Computed values

When molybdenum(IV) sulfide (MoS2) [Pa-3] (external pressure of 2 GPa) is calculated with WC (remark: doubtful: it includes the strain energy of another functional's geometry), the enthalpy relative to the octahedral (1T) structure is 315.9 meV/atom.

We ran r²SCAN on V6NiBi2 [P-62m] and found that its bulk modulus is 135 GPa.

We ran GGA-PBEsol on Sc3Zr3MnSb2 [P-62m] and found that its formation energy is -0.55 eV per atom.

When GdAgO2 [P63/mmc] is calculated with SevenNet-l3i5 (machine-learned potential) (remark: without LO-TO splitting), the highest zone-center phonon frequency is 613 cm⁻¹.

We ran r²SCAN on HfAgCuAl [F-43m] and found that its density of states within about 0.2 eV of the Fermi level is 0.297 states/eV per atom, its mean Fermi velocity is 7.941 10⁵ m/s, its shear modulus (Hill average) is 37.83 GPa, its Young's modulus (Hill average) is 104.1 GPa, its elastic constant C11 is 163.8 GPa and its elastic constant C12 is 127.9 GPa.

When ordered Hf0.25Zr0.75S2 [P-4m2] is calculated with r²SCAN, the mean electron effective mass is 0.23 electron masses.

We ran PET-OMAD-S (machine-learned potential) on CaAl2Te4 [I422] and found that its formation energy is -0.74 eV per atom.

We ran HSE on MgAg2SiTe4 [I-42m] (uniaxially strained by -1.5% along [110]) and found that its mean electron effective mass is 0.16 electron masses.

When Pb3V2O7 [I4/mmm] is calculated with HSE, the calculated band gap is 0.00 eV.

We ran GGA-PBEsol on Cu2PbSeS2 [Cc] (fixed Cu2GeSeS2 cell) and found that its elastic Debye temperature is 164.9 K.

When Y4FeRuCo2 [Pm] (biaxially strained by +0.75% in the (010) plane) is calculated with PBEsol+DMFT, the calculated band gap is 0.00 eV.

We ran HSE12s on HfZr2Pt2NiAl3 [Cm] (remark: doubtful: it includes the strain energy of another functional's geometry) and found that its energy relative to the Amm2 order is -13.81 meV/atom.

When LiSr2AuO4 [P4/mmm] is calculated with HSE, the calculated band gap is 3.04 eV.

When ordered MgS0.2Te0.8 [Imm2] is calculated with PET-OMat-S+D3(BJ) (machine-learned potential), the lowest optical phonon at the zone centre (negative if imaginary) is 36.08 cm⁻¹.

We ran LDA on cadmium titanium oxide (CdTiO3) [Pnma] (remark: doubtful: it includes the strain energy of another functional's geometry) and found that its formation energy is -2.54 eV per atom. As measured, CdTiO3 (R-3) has a formation enthalpy of -1231 kJ/mol (298 K, Barin's thermochemical tables).

We ran HSE on RbLiH2Br2Cl2 [C2] (uniaxially strained by +2.4% along [010]) and found that its lattice constant a is 10.50 Å, its lattice constant b is 8.491 Å, its lattice constant c is 5.873 Å, its density is 2.471 g/cm³, its mean distance to the nearest neighbour is 1.931 Å and its shortest distance from Li to its first shell of neighbours is 2.487 Å.

When body-centered cubic germanium [Im-3m] is calculated with GGA-PBEsol, the density of states within about 0.2 eV of the Fermi level is 0.486 states/eV per atom and the mean Fermi velocity is 15.96 10⁵ m/s.

We ran LDA on SrCaPb [Pnma] (+2.4% shear strain between [010] and [001]) (remark: doubtful: the gap is so narrow that the bands may be inverted) and found that its mean electron effective mass is 0.13 electron masses.

When BaAu2AlSn [P4/nmm] (external pressure of 1 GPa) is calculated with GGA-PBEsol, the density of states within about 0.2 eV of the Fermi level is 0.561 states/eV per atom.

We ran BEEF-vdW on Zr3NbAl2C2 [P3m1] (-1% biaxial strain in the (0001) plane) and found that its density of states within about 0.2 eV of the Fermi level is 0.375 states/eV per atom, its energy relative to the unstrained cell is 2.862 meV/atom and its mean in-plane stress, positive in tension is -2.874 GPa.

When delta-gallium(II) selenide [P63mc] is calculated with GW (G₀W₀@r2SCAN), the calculated band gap is 2.12 eV. As measured, GaSe (P63mc) has a band gap of 3.5 eV (film, 1 layer, 77 K, scanning tunnelling spectroscopy).

When VAu2 [Immm] is calculated with WC (remark: not the ground state), the net magnetic moment is 0.55 μB per atom.

When Li2Ta2SeTe3 [P3m1] (external pressure of 2 GPa) is calculated with GGA-PBEsol, the mean electron effective mass is 0.40 electron masses.

We ran SevenNet-0 (machine-learned potential) on Mn2FeCoP4 [I-4] (remark: doubtful: it relaxed to a cell whose proportions differ from the given one's by over 8%) and found that its formation energy is -0.05 eV per atom.

When Hf4ZnGaN2 [P-6m2] (uniaxially strained by +2% along [11-20]) is calculated with PET-OMAD-S (machine-learned potential), the volume is 15.3 Å³ per atom.

We ran HSE on Ba2SrWS6 [C2/m] and found that its mean distance from the S site to its first shell of neighbours is 2.374 Å.

We ran GGA-PBEsol on U2PdC2 [I4/mmm] and found that its lattice constant a is 3.446 Å, its lattice constant c is 12.59 Å, its density is 13.47 g/cm³ and its mean distance to the nearest neighbour is 2.191 Å.

When C4H10N4O2 [P21/c] (+5.4% shear deformation between [010] and [001]) is calculated with SCAN0, the calculated smallest direct gap is 6.808 eV.

When Zr2YSe4 [P2/m] is calculated with MACE-MPA-0 (machine-learned potential), the volume is 24.9 Å³ per atom.

We ran HISS on LaGa2 [P6/mmm] (+2% [1-100] uniaxial strain, lateral dimensions fixed) and found that its lowest optical phonon at the zone centre (negative if imaginary) is 69.75 cm⁻¹.

When LaNiO3 [R-3c] is calculated with r2SCAN+SOC, the density of states within about 0.2 eV of the Fermi level is 0.298 states/eV per atom.

When cadmium(II) selenide (CdSe) [Fm-3m] is calculated with MACE-MPA-0 (machine-learned potential) (remark: doubtful: it includes the strain energy of another functional's geometry), the formation energy is -0.48 eV per atom. As measured, CdSe (α, P63mc) has a formation enthalpy of -142.3 kJ/mol (298.15 K, third law evaluation, transpiration vapour pressure).